First-principles data

Crystal; Space group; System; Theory; Remark; Result; observed
HgCl2; Pnma; -; BLYP; it relaxed far from the starting structure; "a-axis length 24.055 Å; length of lattice vector b 7.266 Å; c-axis length 4.386 Å"; a = 12.735, b = 5.963, c = 4.325 Å (diffraction, on the paper's own axes)
δ-WC; -; -; HSE06, corrected for spin-orbit coupling; -; ΔE_f -0.2 eV/atom; formation enthalpy -38.1 kJ/mol, or -0.197 eV/atom (hexagonal, 298 K, error above 10%)
cubic Mn₃Si; Fm3̄m; -; HSE06; -; a-axis length 6.186 Å; a = 5.715 Å (diffraction)
cubic CeB₆; Pm3̄m; -; rev-vdW-DF2; -; "shear modulus of a randomly oriented polycrystal 124 GPa; effective isotropic Young modulus Y 300 GPa; polycrystalline Poisson's ratio ν 0.214; C11 489 GPa; C12 17.8 GPa; C13 17.8 GPa"; C11 472 GPa (experiment of Nakamura et al. 1994), C12 19 GPa (CsCl-type)
wolframite-type MgWO₄; -; -; revPBE, under hydrostatic pressure; -; compression modulus 119 GPa; bulk modulus 160 GPa (wolframite, powder, high-pressure x-ray diffraction)
hexagonal In₂BP₃O₁₂; P6₃/m; -; LAK; -; ΔE_f -2.4 eV/atom; -
cubic UO₂; Fm3̄m; -; HSE06+D3; -; U spin moment 1.70 μB; ordered moment 1.78 μB (fluorite, single crystal, for U, 5 K, neutron diffraction)
cadmium thiogallate (CdGa₂S₄); -; r2SCAN-optimized structure; LC-ωPBE; -; calculated direct band gap 8.27 eV; smallest direct gap 3.25 eV (thiogallate, 300 K, forbidden transition, optical)
monoclinic Ca₅(BO₃)₃F; Cm; -; AM05; -; "a-axis length 8.118 Å; length of lattice vector b 16.062 Å; c-axis length 3.531 Å; unit cell parameter beta 100.64 degrees"; a = 8.129, b = 16.051, c = 3.539 Å (diffraction structure determination, on the paper's own axes)
hexagonal Ba₄Ge₃S₉Cl₂; P6₃; -; PBE+D3; -; atomic volume 28 Å³ per atom; volume 27.96 Å³/atom (293 K, diffraction)
alpha-P₄S₃; -; -; r2SCAN+rVV10; -; ΔE_f -0.2 eV/atom; formation enthalpy -37 kcal/mol (298 K)
CsSc(SeO3)2; Pnma; -; r2SCAN0; -; atomic volume 17 Å³ per atom; volume 17.12 Å³/atom (298 K, diffraction)
orthorhombic NaB₁₅; Imma; -; revPBE+D3; -; ΔE_f -0.1 eV/atom; -
perovskite PrScO₃; -; using r2SCAN+D4 cell and atomic positions; r2SCAN; of the electrons alone, at long wavelengths; "n 2.14; Δn 0.0536"; PrScO3 (Pnma): refractive index 2.2 (film, ellipsometry at 400 nm)
Ca4GdO(BO3)3; Cm; -; PBE+D3; -; compression modulus 103 GPa; -
monoclinic KZn₄(BO₃)₃; P2/c; -; B3LYP; -; ΔE_f -2.2 eV/atom; -